Calculated properties

Task: estimate the DFT (r2SCAN) result for MnCoGe in No. 189.
Answer: largest atomic magnetic moment 3.55 μB, μ_0M_s 1.39 T, magnitude of the spin polarization at the Fermi level 58 % and magnetic energy difference ΔE = E_other − EFM (lowest-energy other order) 112 meV per magnetic atom
Measurements on MnCoGe (TiNiSi type, Pnma) find a saturation moment per atom of 1.29 μB. Measurements on MnCoGe (hexagonal Ni2In-type, P63/mmc) find an ordered moment of 2.4 μB (for Mn, NMR).